## BaSrZn2O4 [Amm2]
WC results
energy of formation: -2.25 eV/atom

## Sc-Pd-Ni compound Sc3Pd2Ni [P-3m1], (10-10)-oriented surface, thickness t = 3.9 Å
SG4 results
work function: 2.82 eV

## zirconium cobalt germanide ZrCoGe [P4/nmm], (1 0 0)-oriented surface, thickness t = 7.6 Å
WC results
calculated band gap: 0.00 eV

## tantalum vanadium molybdenum carbide TaVMoC2 [R3m]
optB88-vdW results
density of states within about 0.2 eV of the Fermi level: 0.648 states/eV per atom

## VTiCN [R3m]
PBEsol+DMFT results
largest lasting moment of a d shell in the paramagnet: 0.252 μB
largest instantaneous moment of a d shell: 1.773 μB

## LaAuZn2Ge [I4mm], Ni substituting for Au, 1 in 5
r2SCAN results
substitution energy: 0.62 eV

## Mg-Y-Pt-Al compound MgYPt4Al2 [R-3m]
PBEsol results
elastic constant C33: 148.6 GPa
elastic constant C44: 53.13 GPa
Poisson's ratio (Hill average): 0.340
longitudinal speed of sound in a polycrystal: 4.166 km/s
transverse speed of sound in a polycrystal: 2.053 km/s
elastic Debye temperature: 268.6 K

## Ta-Rh compound Ta4Rh5, (100) surface slab, slab thickness ca. 8 Å, Miller indices {110} in the underlying cubic lattice, Co substitution at the outermost Rh positions
r2SCAN results
remark: doubtful
largest spin moment on one atom: 1.955 μB

## Pt-Ag compound PtAg4 [R-3m], Zn dopant on an Ag site (next to 12 Ag), substituted fraction x = 1/28
r2SCAN results
density of states within about 0.4 eV of the Fermi level: 0.324 states/eV per atom

## delafossite YCuO2 [R-3m]
TASK results
calculated smallest direct gap: 3.563 eV

## titanium molybdenum carbide TiMoC [R3m], (11-20)-oriented surface, thickness t = 7.5 Å
r2SCAN+SOC results
remark: doubtful: the cells may differ in a second way, such as a distortion that only some of them made, so their differences needn't come from the stated change
density of states within about 0.2 eV of the Fermi level: 0.720 states/eV per atom

## VGa2Al8 [P-1], Tl substituting for Ga, 1 in 6
r2SCAN results
substitution energy: 1.40 eV

## LiNbO3-type zinc metastannate
LDA+U results
calculated widest gap near the Fermi level: 1.363 eV
calculated gap between filled and empty levels: 1.363 eV
experiment: band gap 3.4 eV

## ordered CdS0.5Se0.5 [P-1], neutral S vacancy defect (site 1 of 2), 36-atom supercell, referenced to the pure elements
WC results
remark: doubtful: it includes the strain energy of another functional's geometry
defect formation energy: 2.00 eV

## In-Sn compound InSn3 [P6_3/mmc], (0001)-oriented surface, thickness t = 10.9 Å
r2SCAN results
work function: 4.15 eV

## Sr5CaSn10 [Amm2]
LDA results
remark: doubtful: it includes the strain energy of another functional's geometry
energy of mixing from Sr3Sn5 and Ca3Sn5 in the Cmcm structure: -0.170 meV/atom

## Ti3GaC [Cmmm], neutral Ti interstitial, 30-atom cell
BEEF-vdW results
remark: doubtful: the average over energy may be far from the value at the Fermi level itself, and can even change the other way
density of states within about 0.4 eV of the Fermi level: 0.712 states/eV per atom

## Ba-Rh-Pd-Ga compound BaRhPd2Ga4 [R-3m], (11-20)-oriented surface, thickness t = 10.6 Å
HSE06 results
calculated band gap: 0.00 eV

## Fe3Al4 [C2/m], neutral Fe vacancy (next to 7 Al and 5 Fe), 42-atom cell
r2SCAN results
density of states within about 0.4 eV of the Fermi level: 0.428 states/eV per atom
spin polarisation near the Fermi level: -32.82 %
net spin moment of the cell: 31.98 μB
largest spin moment on one atom: 2.364 μB

## Ruddlesden-Popper Sr2TiO4 [I4/mmm], Cd substituting for Ti, 1 in 5
DD-r2SCANH results
calculated widest gap near the Fermi level: 2.608 eV
calculated gap between filled and empty levels: 1.105 eV
net spin moment of the cell: 2 μB
largest spin moment on one atom: 0.351 μB
experiment: undoped Sr2TiO4 (I4/mmm): band gap 3.52 eV (powder, 295 K, diffuse reflectance)

## Y-Pt-Ag compound Y5Pt2Ag [I4/mcm]
r2SCAN results
density of states within about 0.4 eV of the Fermi level: 0.963 states/eV per atom

## zirconium tungsten nitride ZrWN2 [P-6m2], neutral antisite W on the Zr sublattice, supercell of 32 atoms
r2SCAN results
density of states within about 0.4 eV of the Fermi level: 0.383 states/eV per atom

## dicalcium aluminate (Ca2Al2O5) [Ima2], Zr dopant on a Ca site, substituted fraction x = 1/8
HSE06 results
calculated widest gap near the Fermi level: 3.550 eV
calculated gap between filled and empty levels: 1.210 eV
net spin moment of the cell: 2 μB
largest spin moment on one atom: 0.724 μB

## Co-Fe-Al-In compound Co6Fe3AlIn2 [Immm]
r2SCAN+rVV10 results
volume: 12.4 Å³/atom

## Ca-La-Ru-Sn compound CaLaRu2Sn2 [P4mm], Bi dopant on a Sn site (site 2 of 2), substituted fraction x = 1/8
SCAN results
remark: doubtful: it includes the strain energy of another functional's geometry
substitution energy: 0.39 eV

## ZrPt3Se5Te3 [P3m1], Br dopant on a Se site (site 5 of 5), substituted fraction x = 1/15
TM results
density of states within about 0.4 eV of the Fermi level: 0.375 states/eV per atom

## barium hafnium ruthenium oxide Ba4HfRu3O12 [R-3m]
r2SCAN results
calculated band gap: 0.00 eV

## Au2Sb [P63/mmc], (11-20) surface, 10.4 Å film
r2SCAN+SOC results
remark: doubtful: it includes the strain energy of another functional's geometry
surface energy: 0.79 J/m2

## Hf2Pt3Se5Te5 [P1], neutral Te vacancy defect (site 2 of 5), 30-atom supercell, referenced to the pure elements
rVV10 results
defect formation energy: 1.73 eV

## Cd5HgSe4Te2 [Cm], As dopant on a Te site (next to 3 Cd and 1 Hg), substituted fraction x = 1/6
HSE06 results
calculated widest gap near the Fermi level: 0.682 eV
calculated gap between filled and empty levels: 0.000 eV

## La2ScTe2S2 [I4/mmm], (100) surface, 11.9 Å film
LDA results
work function: 3.53 eV

## zirconium tetraiodide (ZrI4) [C2/c], neutral Zr vacancy defect, 40-atom supercell, Zr-rich conditions
r2SCAN+D3(BJ) results
defect formation energy: 6.35 eV